According to PET-OMat-S (machine-learned potential), tetragonal ordered Sr₀.₅Ca₀.₅TiO₃ (I4̄2m) (at 12 GPa) has a mean atomic volume of 11.1 Å^3/atom.
According to DFT (PBE), cubic ordered Sn₀.₁₂₅Si₀.₈₇₅ (P4̄3m) (+1% biaxial strain in the (001) plane) has a mean atomic volume of 22.4 Å^3/atom.
At the DFT (PBEsol) level, monoclinic GeSiN₂O (Cc) (Cc order with 43% unlike pairs) shows a mean atomic volume of 12.9 Å^3/atom.
At the PET-OMAD-S (machine-learned potential) level, rhombohedral ZnAlPS (R3m) shows a mean atomic volume of 19.8 Å^3/atom.
According to DFT-LDA, bcc lanthanum has a mean atomic volume of 33.3 Å^3/atom. As measured, La (Fm-3m) has a volume of 37.13 Å³/atom (diffraction).
At the DFT (PBEsol) level, monoclinic ordered Pt₂Ge₀.₅Si₀.₅ (C2/m) (at 1.5 GPa) shows a mean atomic volume of 15.7 Å^3/atom.
At the SevenNet-l3i5 (machine-learned potential) level, monoclinic ordered Si₀.₅Ge₂.₅N₄ (Pm) (+0.5% biaxial strain in the (001) plane) shows a mean atomic volume of 12.4 Å^3/atom.
At the r2SCAN meta-GGA level, trigonal TaW₅CN₅ (P3m1) shows a mean atomic volume of 10.7 Å^3/atom.
According to DFT (PBEsol), monoclinic silicon dioxide (SiO₂) (C2/c) (-2.25% uniaxial strain along [100]) has a mean atomic volume of 15.5 Å^3/atom. Experiment gives unstrained SiO2 (P3121) a volume of 12.58 Å³/atom (diffraction).
According to GFN1-xTB (tight binding), orthorhombic ordered AlP₀.₇₅As₀.₂₅ (Amm2) has a mean atomic volume of 21.4 Å^3/atom.
At the MACE-MPA-0 (machine-learned potential) level, hexagonal Ca₂H₃NO₆ (P6̄2m) shows a mean atomic volume of 10.3 Å^3/atom.
According to MACE-MPA-0+D3(BJ) (machine-learned potential), orthorhombic MgGaScO₄ (Imma) has a mean atomic volume of 11.3 Å^3/atom.
According to DFT (PBE), monoclinic Fe₂CoPdNi₄ (C2/m) has a mean atomic volume of 11.8 Å^3/atom.
According to DFT (PBEsol), orthorhombic FePtNi₂ (Pmmm) (+1.6% biaxial strain in the (001) plane) has a mean atomic volume of 12.1 Å^3/atom.
According to DFT-LDA, TiSn2Se6 (R-3) (-0.5% biaxial strain in the (0001) plane) has a mean atomic volume of 23.0 Å^3/atom.
According to PET-OMAD-S (machine-learned potential), tetragonal NaLiTe (P4/nmm) has a mean atomic volume of 24.4 Å^3/atom. Experiment gives NaLiTe (Pnma) a volume of 25.07 Å³/atom (diffraction).